First-principles data

According to rVV10, DyVO4 (I41/amd) has an E_f of -3.23 eV/atom.
According to HSEsol, fluorite-type Ga2Au has an E_f of -0.24 eV/atom.
At the revTPSS level, Cs2AgVS4 (Fddd) shows an E_f of -1.00 eV/atom.
At the HSE06 level, Hg3Bi2S2Cl8 (C2/m) shows an E_f of -0.79 eV/atom.
According to rev-vdW-DF2, L12 Pt3Lu has an E_f of -1.05 eV/atom.
According to r2SCAN0, Nd4InSbS9 (P43212) has an E_f of -1.91 eV/atom.
Experiment gives TaCl3 (phase not stated) a formation enthalpy of -553.5 kJ/mol (298 K). According to HSE06+D3, TaCl3 (C2/m) has an E_f of -1.36 eV/atom.
In the lab, AuSe (C2/m) shows a formation enthalpy of -7.95 kJ/mol, or -0.0412 eV/atom (powder, 298.15 K, Knudsen effusion vapour pressure). According to HSE06+D3, AuSe (gold monoselenide) (C2/m) has an E_f of -0.03 eV/atom.
In experiments on NdN (Fm-3m), the formation enthalpy is -327 kJ/mol (rock salt). According to r2SCAN, rock-salt neodymium nitride has an E_f of -1.59 eV/atom.
According to rVV10, SnMgSrSe4 (Fdd2) has an E_f of -1.09 eV/atom.
When Cs2SO4 (Pnma) is measured, the formation enthalpy is -1443 kJ/mol (orthorhombic). According to SCAN, orthorhombic cesium sulfate has an E_f of -2.08 eV/atom.
In experiments on MnCl2 (R-3m), the formation enthalpy is -481.3 kJ/mol, or -1.663 eV/atom (298 K). At the r2SCAN level, scacchite (manganese(II) chloride) shows an E_f of -1.62 eV/atom.
According to RPBE, ErSi2 (P6/mmm) has an E_f of -0.45 eV/atom.
Experiment gives ZnCr2O4 (Fd-3m) a formation enthalpy of -1548.1 kJ/mol, or -2.2921 eV/atom (298 K). According to r2SCAN+D4, ZnCr2O4 (Fd-3m) has an E_f of -2.34 eV/atom.
According to r2SCAN, corrected for spin-orbit coupling, SnCdNa2S4 (C2) has an E_f of -0.95 eV/atom.
According to BLYP, Ca4GdO(BO3)3 (GdCOB) (Cm) has an E_f of -3.15 eV/atom.
Experiment gives BeBr2 (Ibam) a formation enthalpy of -88.4 kcal/mol (298 K). According to vdW-DF2, BeBr2 (Ibam) has an E_f of -1.06 eV/atom.
According to HSEsol, 9R-barium ruthenate has an E_f of -1.95 eV/atom.
In the lab, AgGaTe2 (I-42d) shows a formation enthalpy of -119.6 kJ/mol (298 K, EMF). According to PBE, AgGaTe2 (I-42d) has an E_f of -0.29 eV/atom.
At the AM05 level, Th3P4-type La3Te4 shows an E_f of -1.60 eV/atom.
At the BEEF-vdW level, RbCuZrS3 (Cmcm) shows an E_f of -1.30 eV/atom.
Experimentally, SbO2 (Pna21) has a formation enthalpy of -907.5 kJ/mol for Sb2O4 (cervantite, 298.15 K). At the BEEF-vdW level, α-antimony tetroxide shows an E_f of -1.32 eV/atom.
Experimentally, SrHfO3 (Pnma) has a formation enthalpy of -426.26 kcal/mol (298 K). At the SCAN level, SrHfO3 (Pnma) shows an E_f of -3.64 eV/atom.
At the LDA level, half-Heusler TiPtSn (F-43m) shows an E_f of -0.86 eV/atom.